HSE run on Na2CdSiSeS3 (space group #35) finished: volume = 21.9 Å³ per atom
PET-OMAD-S (machine-learned potential) run on MoWPt4Si6 (space group #6), -3% biaxial strain in the (001) plane finished: volume = 14.1 Å³ per atom
PET-MAD-S 1.6 (machine-learned potential) run on delta-MoN (space group #186) finished: volume = 10.1 Å³ per atom [lab value: volume 10.01 Å³/atom (diffraction)]
HSE run on InAl4P2As3 (space group #119) finished: volume = 22.9 Å³ per atom
PET-OMat-S (machine-learned potential) run on stannite Cu2CoSnS4 (remark: not the ground state) finished: volume = 19.8 Å³ per atom [lab value: volume 19.63 Å³/atom (diffraction)]
HSE12s run on HgZn3S2Se2 (space group #25) finished: volume = 22.9 Å³ per atom
rVV10 run on C8H8N4O2 (space group #14), at 1.5 GPa finished: volume = 8.2 Å³ per atom [lab value: C8H8N4O2 (P21/c) at ambient pressure: volume 8.95 Å³/atom (100 K, diffraction)]
AM05 run on ZrNi2As2 (space group #139) finished: volume = 14.6 Å³ per atom
r²SCAN+D4 run on C4H9As7 (space group #11) finished: volume = 15.5 Å³ per atom
PET-OMAD-S (machine-learned potential) run on SrCaMg2Zn2Ge4 (space group #21) finished: volume = 20.7 Å³ per atom
r²SCAN run on tetragonal TlInTe2 (space group #140) finished: volume = 34.1 Å³ per atom [lab value: volume 32.38 Å³/atom (diffraction)]
PET-MAD-S 1.6 (machine-learned potential) run on NaLaZr2O6 (space group #146) finished: volume = 13.5 Å³ per atom